Calculated properties

| formula | space group | functional | volume [Å³/atom] | lab value |
|---|---|---|---|---|
| CsLiYCl₅ | C2/c, No. 15 | r²SCAN+rVV10 | 30.8 | - |
| Tl2MnInO6 | P1 | DFT (r2SCAN) | 12.6 | - |
| AgAu₃In | P2₁/m, No. 11 | DFT (r2SCAN) | 18.2 | - |
| RbCeIn₂I₆ | R3, No. 146 | r²SCAN+U | 49.9 | - |
| C₉H₄Cl₆O₄ | P2₁, No. 4 | r²SCAN+rVV10 | 14.5 | volume 15.02 Å³/atom (173 K, diffraction) |
| AgSn₂ | I4/mcm, No. 140 | DFT (r2SCAN) | 23.7 | - |
| Ni15Cu4Ga | P4/mmm | DFT (r2SCAN) | 10.8 | - |
| BaCu(TeO₃)₂ | C2/c, No. 15 | DFT (r2SCAN) | 17.9 | - |
| C14H12CoN2O10 | P-1 | r²SCAN+rVV10 | 9.1 | volume 9.77 Å³/atom (293 K, diffraction) |
| Sr3PdZn | P21/m | DFT (r2SCAN) | 34.9 | - |
| Ta₅SnB₂ | I4/mcm, No. 140 | DFT (r2SCAN) | 15.1 | - |
| BiMg2AlO6 | R3 | DFT (r2SCAN) | 10.6 | - |
| K6InP3 | P1 | r²SCAN+rVV10 | 31.9 | - |
| Nb₃Rh₄Pd | Pmma, No. 51 | DFT (r2SCAN) | 15.2 | - |
| Ca2NiRh3Sb4 | P-4m2 | DFT (r2SCAN) | 21.1 | - |
| Ca₅Zn₄Ga | P4/mmm, No. 123 | DFT (r2SCAN) | 24.4 | - |